First-principles data

formula & symmetry & case & theory & remark & result & measured \\
\hline
MnV & Pm-3m & - & DFT (LDA) & - & C44 95.50 GPa; Poisson's ratio νH in the Hill approximation 0.303; polycrystalline longitudinal elastic wave velocity vl 7.643 km s⁻¹; speed of sound (shear waves, polycrystal) 4.065 km s⁻¹; ΘD (elastic) 605.0 K & - \\
PbCdTe2 & P3m1 & - & DFT-PBEsol & - & calculated minimum direct band gap 1.421 eV & - \\
Be2YNbSi2 & P-3m1 & -1% biaxial strain in the (0001) plane & DFT-PBEsol & - & volume 14.4 Å³/atom & - \\
1T-chromium diselenide & - & - & r2SCAN+rVV10 & - & electronic DOS in a window of about ±0.2 eV centered on the Fermi energy 0.486 states/eV per atom; Fermi-surface average of vF 4.726 10⁵ m/s; spin polarization near EF 52.19 %; largest on-site spin moment 2.861 μ_B & - \\
rhombohedral Mg2SnGeO6 & R3 & - & SevenNet-0 (machine-learned potential) & - & G_VRH 71.63 GPa; VRH-averaged elastic modulus E 185.2 GPa; C11 285.5 GPa; C12 125.2 GPa; C13 80.74 GPa; C33 220.2 GPa & - \\
monoclinic SnSiO4 & P21/c & under 4 GPa pressure & DFT-PBEsol & - & lattice constant a 5.239 Å; unit cell dimension b 4.527 Å; lattice constant c 5.248 Å; density 6.030 g/cc; average nearest-neighbour interatomic distance 1.814 Å; shortest bond length from Sn to its first coordination sphere 2.010 Å & - \\
Ca4PSbO & I4mm & - & HSE06@PBE & - & calculated bandgap energy 2.02 eV & - \\
orthorhombic NbTaAl6 & Cmmm & - & MACE-MPA-0 (machine-learned potential) & - & wavenumber of the lowest-lying optical phonon at the Brillouin zone centre (negative if imaginary) 128.0 1/cm & - \\
trigonal Cd2SSe & P3m1 & - & PBEsol+D3 & - & E_form -0.61 eV per atom & - \\
monoclinic WMoN2 & Cc & - & TPSS & - & calculated bandgap energy 0.00 eV & - \\
rhombohedral PbCdS2 & R3m & same cell size and shape as PbCdSe2 & DFT-PBE & - & average nearest-neighbour interatomic distance 2.740 Å; mean first-shell distance ⟨R⟩ for the S site 2.760 Å & - \\
tetragonal yttrium oxychloride & - & - & DFT (r2SCAN) & - & volume 16.9 Å³/atom & volume 16.75 Å³/atom (diffraction) \\
tetragonal Mn3Pt & P-4m2 & (001) biaxial strain, ε = -0.75% & DFT-PBEsol & - & volume 12.5 Å³/atom & unstrained Mn3Pt (Pm-3m): volume 14.08 Å³/atom (diffraction) \\
trigonal GeBiSb3Te7 & P3m1 & (0001) biaxial strain, ε = +2% & DFT-PBE & doubtful: the gap is so narrow that the bands may be crossed or inverted & calculated minimum direct band gap 0.108 eV & - \\
trigonal MgCdCo4O6 & P3m1 & (0001) biaxial strain, ε = +0.75% & DFT-PBE & - & strain along the (0001) plane normal -0.713 % & - \\
TiSi2-type RuAl2 & - & uniaxial strain ε = -1% along [100] & DFT (r2SCAN) & doubtful: the gap is so narrow that the bands may be crossed or inverted & calculated bandgap energy 0.12 eV & unstrained RuAl2 (Fddd): band gap 0.3 eV (polycrystal, 95% dense, Arrhenius fit of resistivity above 500 K) \\
tetragonal Nb4CN2 & I4/mmm & (001) biaxial strain, ε = -1.5% & DFT-PBE & - & volume 11.9 Å³/atom & - \\
M'-yttrium tantalate & P2/c & - & SCAN & - & calculated bandgap energy 4.47 eV & optical gap 5.1 eV (at an unstated temperature, from absorption and luminescence, on a powder) \\
rhombohedral In2GaAlO6 & R3 & +1.6% biaxial strain parallel to (0001), zero out-of-plane strain & DFT-PBE & - & average nearest-neighbour interatomic distance 2.019 Å; shortest bond length from Al to its first coordination sphere 1.976 Å; largest Al–ligand distance in the first coordination shell 2.001 Å & - \\
Ga6P4SbAs & Pm & - & PET-MAD-S 1.6+D3(BJ) (machine-learned potential) & - & E_form -0.42 eV per atom & - \\
rhombohedral TaNbSi2 & R-3m & - & DFT-PBEsol & - & E_form -0.17 eV per atom & - \\
K2NiF4-type C2S & I4/mmm & - & rigid-ion Morse (force field) & - & volume 11.0 Å³/atom & Ca2SiO4 (P21/c): volume 12.32 Å³/atom (diffraction) \\
hexagonal NaLiS2 & P63/mmc & - & DFT-PBEsol & - & calculated minimum direct band gap 0.871 eV & - \\
tetragonal CoFeN2 & P-4m2 & +2.4% biaxial strain parallel to (001), zero out-of-plane strain & DFT-PBEsol & without LO-TO splitting & top zone-centre optical mode 632 1/cm & - \\